{"formula": "GeS5Sr4", "sg": "I4/mmm", "xc": "PBEsol", "formation energy from the elements [eV atom⁻¹]": -1.78}
{"formula": "Hg2MgTe6Zn3", "sg": "P3m1", "xc": "r²SCAN", "electron band mass [mₑ]": 0.08}
{"formula": "Mg2P3SbSi2", "sg": "C2", "xc": "PBEsol+D3", "electron band mass [mₑ]": 0.30}
{"formula": "Nb3Pd", "sg": "Pm-3n", "xc": "PET-OMAD-S (machine-learned potential)", "Hill shear modulus [GPa]": 68.19, "Young's modulus E in the Hill approximation [GPa]": 181.3, "elastic stiffness coefficient c11 [GPa]": 314.1, "elastic stiffness coefficient c12 [GPa]": 108.4, "elastic stiffness coefficient c44 [GPa]": 51.49, "maximum zone-centre phonon frequency ω_max of the modelled cell [1/cm]": 239.1}
{"formula": "copper", "case": "+2% uniaxial strain along [110]", "xc": "PBEsol", "volume [Å³/atom]": 11.4, "expt.": "unstrained Cu (Fm-3m): volume = 11.79 Å³/atom (293 K, diffraction)"}
{"formula": "GeMg2N4Sn", "sg": "Pmn21", "xc": "LDA", "hole effective mass (harmonic mean over directions) [mₑ]": 1.255}
{"formula": "SiTaZr", "sg": "P4/nmm", "xc": "r²SCAN", "remark": "doubtful", "DOS near E_F (about ±0.2 eV) [states/eV per atom]": 0.361}
{"formula": "CaCdZnS3", "sg": "Cm", "xc": "HSE06", "calculated band gap [eV]": 3.00}
{"formula": "CoPt3", "sg": "C2/m", "case": "+3.6% biaxial strain in the (001) plane, other dimensions held", "xc": "HSE06", "calculated band gap [eV]": 0.00}
{"formula": "zinc silicon nitride", "sg": "R-3m", "xc": "LDA", "remark": "doubtful: it includes the strain energy of another functional's geometry", "formation energy from the elements [eV atom⁻¹]": -0.67}
{"formula": "CP2Sr", "sg": "R-3m", "xc": "PBEsol", "frequency of the lowest Γ-point optical mode (negative values denote imaginary frequencies) [1/cm]": 98.28}
{"formula": "Cd3HgMg2S3Te3", "sg": "P31m", "xc": "r²SCAN", "mass per unit volume [g/cm3]": 5.005, "average nearest-neighbour interatomic distance [angstrom]": 2.579, "lattice constant a [angstrom]": 7.558, "c-axis lattice parameter [angstrom]": 7.144, "mean nearest-neighbour (NN) distance of magnesium for a coordination number of 4 [angstrom]": 2.659, "mean nearest-neighbour (NN) distance of mercury for a coordination number of 4 [angstrom]": 2.743}